Computed values

DFT-PBEsol gives Al substituting for Zn (site 1 of 3) in Ag3Zn3Sn2 [Pm] (under -0.5% of biaxial strain in the (010) plane (on the ordered crystal's own axes), 8.33% Al) an a-axis lattice constant of 5.566 Å, a b lattice parameter of 4.345 Å, a c-axis lattice parameter of 6.093 Å, an average bond length at the dopant site (10 nearest neighbors) of 2.853 Å and a relative change in mean atomic volume of 0.682 %. PET-OMat-S (machine-learned potential) predicts that triclinic Pt3Pd5Se8 [P1, #1] has an average volume per atom of 20.4 Å³ per atom. DFT-PBEsol predicts that a C_B center in orthorhombic WB4 [Immm, #71] (biaxial ε∥ = +1.5% on (001), doping level 1/32) has an a-axis lattice constant of 3.002 Å, a b lattice parameter of 5.026 Å, a c-axis lattice parameter of 5.736 Å, an average bond length at the dopant site (4 nearest neighbors) of 1.888 Å and a relative change in mean atomic volume of -0.297 %. WC predicts that a neutral V_Cu center in tetragonal CuBiSeO [P4/nmm, #129] (32-atom supercell, referenced to the pure elements) (remark: doubtful: it includes the strain energy of another functional's geometry) has a defect formation energy of 0.29 eV. In the lab, GaAs (F-43m) shows a volume of 22.59 Å³/atom (diffraction). DFT-PBE gives zinc-blende GaAs an average volume per atom of 24.0 Å³ per atom. DFT (LDA) predicts that hexagonal Rh3Hf3Si2Ge [P-6, #174] (remark: doubtful: it includes the strain energy of another functional's geometry) has a heat of formation of -1.03 eV per atom. In experiments on undoped AlSb (sphalerite, F-43m), the band gap is 1.58 eV (300 K, indirect). DFT (LDA) gives a Sn_Sb center in trigonal AlSb [P3m1, #156] (biaxial ε∥ = +2.25% on (0001), doping level 1/18) a theoretical widest gap in the density of states around EF of 0.504 eV and a theoretical highest occupied to lowest unoccupied eigenvalue gap of 0.000 eV. DFT-PBE gives a Mo_Ta center in C15 Co2Ta (25% Mo substitution) (remark: doubtful) a total magnetization of the cell of 2.288 μ_B. DFT-PBE gives monoclinic Li12Cl9I2Br [C2/m, #12] an average volume per atom of 19.1 Å³ per atom. DFT-PBEsol gives monoclinic Ba2SbVO6 [Pm, #6] a theoretical bandgap of 0.00 eV. SevenNet-l3i5 (machine-learned potential) predicts that trigonal NbTi2Ba3O9 [P-3m1, #164] has a heat of formation of -2.99 eV per atom. DFT (LDA) predicts that cubic ordered Sn0.25Ge0.75Se [Pm-3m, #221] has an average volume per atom of 22.3 Å³ per atom. PET-MAD-S 1.6 (machine-learned potential) gives orthorhombic Ag3Ti [Imm2, #44] a heat of formation of 0.15 eV per atom. DFT-PBE predicts that the (010) surface of ZrTiSiGe [P21/m] (7.4 Å film) (remark: doubtful: it includes the strain energy of another functional's geometry) has a surface energy per unit area of 1.61 J m-2. PBE+D3(BJ) gives trigonal ordered NbSSe0.5Te0.5 [P3m1, #156] an a-axis lattice constant of 3.393 Å and a c-axis lattice parameter of 12.46 Å. In experiments on InCuSe2 (I-42d), the band gap is 1.02 eV (chalcopyrite). hybrid DFT (HSE06) gives α-InCuSe2 a theoretical minimum vertical band gap of 0.750 eV.